Computed values

Formula  Space group  System  Theory  Remark  Result  observed
orthorhombic PdRb2P2  No. 63  (100) facet, d_slab = 6.5 Å  vdW-DF-C09  doubtful: the pseudopotential, basis or grid may have caused an error  calculated smallest direct gap 1.178 eV  -
orthorhombic InCuS2  No. 33  -  hybrid DFT (HSE06)  -  calculated smallest direct gap 1.337 eV  InCuS2 (I-42d): band gap 1.55 eV (bulk)
NaHgF3  R3c  -  hybrid DFT (HSE06)  doubtful: two programs disagree under PBEsol  calculated smallest direct gap 3.317 eV  -
orthorhombic CoAsS  No. 29  (010) facet, d_slab = 11.0 Å  r2SCAN+rVV10  -  calculated smallest direct gap 0.352 eV  -
Ca2NF  Fd-3m  -  DFT (PBEsol)  -  calculated smallest direct gap 1.946 eV  -
MgSnO2  Ama2  (010) surface, 9.3 Å film  HISS  -  calculated smallest direct gap 2.913 eV  -
monoclinic ordered CdS0.4Se0.4Te0.2  No. 8  -  hybrid DFT (HSE06)  -  calculated smallest direct gap 1.222 eV  -
rhombohedral ordered Cd0.25Zn0.75S  No. 160  (11-20) facet, d_slab = 7.7 Å  DFT (r2SCAN)  -  calculated smallest direct gap 2.723 eV  Cd0.25Zn0.75S (alloy, P63mc): band gap 3.2 eV (film, optical absorption)
CuGe3As4  Pmn21  (110) surface, 10.4 Å film  hybrid DFT (HSE06)  -  calculated smallest direct gap 0.715 eV  -
monoclinic ordered Sc0.25In0.25Ga0.5N  No. 12  (010) facet, d_slab = 6.3 Å  hybrid DFT (HSE06)  -  calculated smallest direct gap 1.173 eV  -
ScSbSe3  P21/m  sheet, 2 layers  HSE06+D3  -  calculated smallest direct gap 1.616 eV  -
monoclinic Ni5Nb3Sb5  No. 5  -  hybrid DFT (HSE06)  -  calculated smallest direct gap 1.042 eV; hole mass (harmonic mean over directions) 0.756 m_e  -
Rb2NaRhBr6  -  (10-10) film, about 13 Å thick (on the ordered crystal's own axes), with K for the outermost Rb  DFT-LDA  -  calculated smallest direct gap 1.534 eV  -
tetragonal Cs2PoCl2Br4  No. 139  (101) facet, d_slab = 18.8 Å  hybrid DFT (HSE06)  -  calculated smallest direct gap 3.701 eV  -
monoclinic RhTeCl  No. 12  atomically thin sheet, N = 3 layers  r2SCAN+rVV10  -  calculated smallest direct gap 1.048 eV  bulk RhTeCl (C2/m): band gap 0.7 eV (295 K, transmission EELS excitation onset)
trigonal Mg2SeI2  No. 164  atomically thin sheet, N = 2 layers  HSE06+D3  -  calculated smallest direct gap 3.951 eV  -
chalcopyrite CdSiSb2  -  (110) facet, d_slab = 6.7 Å  hybrid DFT (HSE06)  -  calculated smallest direct gap 0.524 eV  -
FrRbCu2Te2  Cm  -  r2SCAN+rVV10  -  calculated smallest direct gap 0.775 eV  -
ordered Mg0.5Cd0.5S  -  (010) slab, about 13 Å thick, with tin in place of the outermost magnesium  HISS  -  calculated smallest direct gap 2.515 eV  -
Hg2SSe  I-42d  (110) surface, 8.5 Å film  DFT (r2SCAN)  -  calculated smallest direct gap 0.906 eV  -
CsAgTeS3  P21/c  (001) surface, 4.1 Å film  hybrid DFT (HSE06)  -  calculated smallest direct gap 1.396 eV  -
CdHg2S3  Imm2  -  HISS  -  calculated smallest direct gap 1.330 eV  -
monoclinic ordered CdS0.25Se0.75  No. 12  -  r2SCAN+SOC  doubtful: the gap is so narrow that the bands may be crossed or inverted  calculated smallest direct gap 0.107 eV  -
monoclinic ZnCd2PbSe4  No. 8  (010) facet, d_slab = 10.6 Å  DFT (r2SCAN)  -  calculated smallest direct gap 1.467 eV  -
monoclinic CoSI  No. 12  -  SCAN+rVV10  -  calculated smallest direct gap 0.856 eV  -
honeycomb IrLi2O3  -  -  HISS+SOC  -  calculated smallest direct gap 1.985 eV  band gap 0.34 eV (optical conductivity onset)
Mg2HfO4  C2/m  (100) surface, 5.3 Å film  rev-vdW-DF2  -  calculated smallest direct gap 4.100 eV  -
orthorhombic VGaO4  No. 63  (110) facet, d_slab = 13.8 Å  DFT (PBEsol)  -  calculated smallest direct gap 0.364 eV  -
monoclinic Ga2InAs3  No. 5  -  hybrid DFT (HSE06)  -  calculated smallest direct gap 0.873 eV  -
ordered Mg0.25Zn0.75Te  -  (11-20) slab, about 11 Å thick, with sulfur in place of the outermost tellurium  HISS  -  calculated smallest direct gap 3.293 eV  -
monoclinic Sb3AsSe6  No. 11  atomically thin sheet, layer number N = 1  rev-vdW-DF2  -  calculated smallest direct gap 0.658 eV  -
MgCd4S5  I-4m2  (100) surface, 8.2 Å film  DFT (r2SCAN)  -  calculated smallest direct gap 2.313 eV  -